Computed values

[DFT (PBE)] ordered Mg0.5Zn0.5Se (space group #160): enthalpy of formation = -0.97 eV/atom
[SevenNet-0 (machine-learned potential)] NaPO3 (space group #167), -3% (0001) biaxial strain: atomic volume = 14.1 Å3/atom; vs measured: unstrained NaPO3 (P21/c): volume 13.12 Å³/atom (diffraction)
[DFT (PBE)] LiI (space group Fm-3m): average electronic part of the relative permittivity = 4.130, static refractive index n(0) averaged over directions = 2.032, birefringence Δn (ne − no) = 0.000; vs measured: electronic permittivity 3.8, refractive index 1.955 (NaCl type, at 589 nm, 291 K)
[DFT (PBEsol)] rock-salt NbC (space group #225), +2.4% (001) biaxial strain: atomic volume = 11.4 Å3/atom; vs measured: unstrained NbC (Fm-3m): volume 11.16 Å³/atom (diffraction)